## TiO2 (P21/c), on the lattice of HfO2
r2SCAN meta-GGA results
remark: doubtful: a control may not isolate what it is meant to, or may not be quite as described
calculated minimum direct band gap: 3.089 eV
measured: unstrained TiO2 (anatase, I41/amd): smallest direct gap = 3.98 eV (experiment quoted from earlier work)

## orthorhombic PtNiCu2Al4 (Pmm2), sheared by +2.25% between the [001] and [010] axes
DFT (PBE) results
mean NN distance: 2.551 Å
smallest first-neighbour distance of platinum: 2.595 Å
distance from Pt to its farthest first-shell neighbor: 3.087 Å

## trigonal InGa2As2P (P3m1)
DFT (PBE) results
ρ: 4.885 g/cm3
mean NN distance: 2.466 Å
unit-cell parameter a: 4.116 Å
length of lattice vector c: 10.08 Å
average distance from the P site to its 4 nearest neighbors: 2.505 Å

## paraelectric LiNbO3 (R-3c), +1.5% biaxial strain in the (0001) plane
DFT (PBE) results
V/N: 11.1 Å3/atom
measured: unstrained LiNbO3 (R-3c): volume = 10.29 Å³/atom (diffraction)

## orthorhombic MgB2Si2 (Pnnm)
MACE-MPA-0 (machine-learned potential) results
heat of formation: 0.11 eV atom⁻¹

## TaVS5 (Pm), at 1 GPa
DFT (PBE) results
distance from S to its farthest first-shell neighbor: 2.852 Å
dilatation ΔV/V: -2.660 %

## hexagonal Ag9InSn2 (P-6m2), +2.4% isotropic strain within the (11-20) plane
DFT (PBEsol) results
calculated energy band gap: 0.00 eV

## rhombohedral Cd2SnSiO6 (R3), -1.2% isotropic strain within the (10-10) plane
DFT (PBEsol) results
strain energy per atom: 2.824 meV/atom
average in-plane normal stress (+ tensile, − compressive): -2.993 GPa

## Ti (Fm-3m)
r2SCAN meta-GGA results
V/N: 17.3 Å3/atom
measured: Ti (P63/mmc): volume = 17.66 Å³/atom (diffraction)

## cubic palladium monogermanide (F-43m)
PET-OMat-S (machine-learned potential) results
relative total energy (Pnma phase taken as zero): 427.9 meV/atom

## tetragonal W4N3 (I4/mmm), cell parameters taken from Nb4N3
DFT (PBEsol) results
DOS within ~0.2 eV of E_F: 0.851 states/eV per atom

## trigonal SnGe5Si2 (P3m1), P3m1-ordered, unlike-pair fraction 30%
PET-MAD-S 1.6 (machine-learned potential) results
V/N: 23.6 Å3/atom